DFT results

Compound & Space group & Case & Method & Remark & Result & measured \\
\hline
SrAu$_{2}$Cu & R-3m, no. 166 & - & SevenNet-l3i5 (machine-learned potential) & - & formation energy -0.5 eV per atom & - \\
Sr$_{2}$SnO$_{4}$ & P4$_{2}$/ncm, no. 138 & iron substitutional on tin, 1 in 4 & HISS & - & theoretical widest gap near the Fermi level 2.083 eV; theoretical gap between filled and empty levels 2.083 eV; net spin moment of the cell 4 μB; largest spin moment on one atom 3.554 μB & undoped Sr2SnO4 (Cmce): optical gap = 4.6 eV (roughly, at an unstated temperature, by optical absorption) \\
Pb2CdSnTe4 & P4mm & (110) surface, 9.5 Å film & LDA & doubtful: it includes the strain energy of another functional's geometry & surface energy 0.3 J/m² & - \\
CdIn2SeTe3 & P1 & Al substituting for In (site 1 of 2), 1 in 10 & HSE06 & - & theoretical widest gap near the Fermi level 1.775 eV; theoretical gap between filled and empty levels 1.775 eV & - \\
KTlS & P21/m & (100) surface, 11.1 Å film & r2SCAN & - & theoretical band gap 1.9 eV & - \\
GaAlSTeSe & P1 & - & MS2 & doubtful: it includes the strain energy of another functional's geometry & formation energy -0.7 eV per atom & - \\
CsRbAuP & Amm2 & Ge substituting for P (6-fold site), 1 in 8 & HSE06 & doubtful: it includes the strain energy of another functional's geometry & substitution energy 1.3 eV & - \\
Cu$_{2}$NiAu$_{3}$Ag$_{3}$In$_{6}$ & R3, no. 146 & - & PBEsol & - & formation energy -0.1 eV per atom & - \\
In2AsSb & Pmc21 & neutral O interstitial, 32-atom cell, from the pure elements & TM & doubtful: it includes the strain energy of another functional's geometry & formation energy -1.4 eV & - \\
SrSe & P6$_{3}$/mmc, no. 194 & - & r2SCAN0 & - & theoretical band gap 3.6 eV & SrSe (Fm-3m): band gap = 3.81 eV (single crystal, optical spectra) \\
Sr$_{2}$In$_{2}$Bi$_{2}$As & C2/m, no. 12 & neutral indium vacancy, 28-atom cell & r2SCAN & - & density of states within about 0.4 eV of the Fermi level 0.311 states/eV per atom & - \\
Sc$_{2}$TeSeCl$_{2}$ & C2/c, no. 15 & - & CAM-B3LYP & - & theoretical band gap 4.5 eV & - \\